At the DFT (PBEsol) level, Pt3S2O2Te2 [Cm] shows a volume of 16.9 Å³ per atom.
At the TPSS level, tetragonal LaVO4 [I41/amd] shows a volume of 15.5 Å³ per atom. Measurements on LaVO4 (P21/c) find a volume of 13.91 Å³/atom (diffraction).
According to DFT (PBEsol), LuSbO4 [I41/a] has a formation energy of -2.37 eV per atom.
At the MS1 level, TaSb2 [P4/nmm] (using the HfSb2 cell parameters) shows a calculated band gap of 0.00 eV. Measurements on unstrained TaSb2 (C2/m) find a band gap of 0 eV (a metal, no gap).
At the optB88-vdW level, Hf3Se4Te2 [C2/m] ((100) in-plane biaxial strain of -3%) shows a density of states within about 0.2 eV of the Fermi level of 0.161 states/eV per atom, an energy relative to the unstrained cell of 12.09 meV/atom and a mean in-plane stress, positive in tension of -2.073 GPa.
According to DFT (r2SCAN), PtAu2In [I-4m2] has a lattice constant a of 4.079 Å, a lattice constant c of 8.412 Å, a density of 16.70 g/cm³ and a mean distance to the nearest neighbour of 2.885 Å.
At the DFT (PBEsol) level, RbCdCl3 [P63/mmc] shows an electron effective mass of 0.39 electron masses.
According to PET-MAD-S 1.6 (machine-learned potential), MgZrIrAl [F-43m] has a lowest optical phonon at the zone centre (negative if imaginary) of 128.4 cm⁻¹.
At the hybrid DFT (HSE06) level, Ba2OTe [P4/nmm] shows a calculated smallest direct gap of 2.647 eV. Measurements on Ba2OTe (P4/nmm) find a band gap of 2.93 eV (single crystal, optical absorption edge).
According to DFT (PBEsol), AcLaTl2Se3S [Pm] has an electron effective mass of 1.02 electron masses.
At the MS0 level, MnCoPtAl [F-43m] shows a magnetic moment of 1.25 μB per atom.
According to DFT (PBEsol), GeSi5C2 [Amm2] (at 1.5 GPa) has a calculated band gap of 0.00 eV.